DFT results

magnesium titanium oxide (Mg₃Ti₂O₇) (Cmc2₁), vanadium at the titanium position, 12.5% V doping by HSE03 (remark: doubtful) -> calculated largest energy gap near the Fermi level 2.676 eV
chalcopyrite AgGaSe2 (I-42d) by HSE06@PBE -> calculated largest energy gap near the Fermi level 1.087 eV, calculated highest occupied to lowest unoccupied eigenvalue gap 1.087 eV; vs measured: band gap = 1.82 eV (chalcopyrite)
InAlPAs (Pmm2), S substituting for P, under -1.5% of biaxial strain in the (001) plane ({001} on the underlying tetragonal axes), 25% S by PBE+D3(BJ) -> calculated largest energy gap near the Fermi level 0.467 eV, calculated highest occupied to lowest unoccupied eigenvalue gap 0.000 eV
Al₃Ga₃As₄Bi₂ (Cm) by PBE0 -> calculated largest energy gap near the Fermi level 1.402 eV, calculated highest occupied to lowest unoccupied eigenvalue gap 1.402 eV
HfZr3O8 (Pmm2), Sb substituting for Zr (site 1 of 2), 1 in 6 by HSE06 hybrid DFT -> calculated largest energy gap near the Fermi level 2.392 eV, calculated highest occupied to lowest unoccupied eigenvalue gap 0.929 eV, net spin magnetisation per cell 0.988 μ_B, maximum local spin moment 0.260 μ_B
lead fluoride (PbF₂) (Immm), +1.6% biaxial strain in the (110) plane by HSE06@PBE -> calculated largest energy gap near the Fermi level 5.670 eV, calculated highest occupied to lowest unoccupied eigenvalue gap 5.670 eV; vs measured: unstrained PbF2 (CaF2 type, Fm-3m): band gap = 5.0 eV (approximate)
TiSiC₂ (P3m1), neutral antisite carbon on the silicon sublattice (site 1 of 2), 32-atom supercell by HSE06 hybrid DFT -> calculated largest energy gap near the Fermi level 1.706 eV, calculated highest occupied to lowest unoccupied eigenvalue gap 1.706 eV
HfZrO4 (Cmmm) by HSE06 hybrid DFT -> calculated largest energy gap near the Fermi level 5.269 eV, calculated highest occupied to lowest unoccupied eigenvalue gap 5.269 eV
pyrargyrite Ag₃SbS₃, lead at the antimony position, site fraction 1/4 by PBE+D3(BJ) -> calculated largest energy gap near the Fermi level 0.230 eV, calculated highest occupied to lowest unoccupied eigenvalue gap 0.000 eV; vs measured: undoped Ag3SbS3 (pyrargite, R3c): optical gap = 1.93 eV (single crystal, 300 K, absorption edge)
matlockite-type SrFCl (P4/nmm) by WC -> calculated largest energy gap near the Fermi level 5.769 eV, calculated highest occupied to lowest unoccupied eigenvalue gap 5.769 eV
magnesium zinc oxide (MgZn₃O₄) (Pm3̄m), indium at the zinc position, site fraction 1/12 by PBEsol+D3(BJ)+U -> calculated largest energy gap near the Fermi level 1.386 eV, calculated highest occupied to lowest unoccupied eigenvalue gap 0.000 eV; vs measured: MgZn3O4 (alloy, P63mc): band gap = 3.83 eV (film, optical absorption)
cadmium telluride (CdTe) (P3m1) by HSE06@PBE -> calculated largest energy gap near the Fermi level 1.569 eV, calculated highest occupied to lowest unoccupied eigenvalue gap 1.569 eV; vs measured: CdTe (sphalerite, F-43m): band gap = 1.5 eV (at Γ)
cadmium indium aluminum oxide (CdInAlO₄) (R3m) by DFT (PBE) -> calculated largest energy gap near the Fermi level 0.885 eV, calculated highest occupied to lowest unoccupied eigenvalue gap 0.885 eV
cadmium zinc selenide (Cd₇ZnSe₈) (P3m1) by HSE06@PBE -> calculated largest energy gap near the Fermi level 1.460 eV, calculated highest occupied to lowest unoccupied eigenvalue gap 1.460 eV
2H-MoSe₂ by rev-vdW-DF2 -> calculated largest energy gap near the Fermi level 0.810 eV, calculated highest occupied to lowest unoccupied eigenvalue gap 0.810 eV; vs measured: band gap = 1.11 eV
C (Fd3̄m), neutral lithium in an interstitial position, 32-atom supercell by DFT (PBEsol) -> calculated largest energy gap near the Fermi level 3.911 eV, calculated highest occupied to lowest unoccupied eigenvalue gap 0.000 eV; vs measured: undoped C (diamond, Fd-3m): band gap = 5.4 eV (298 K)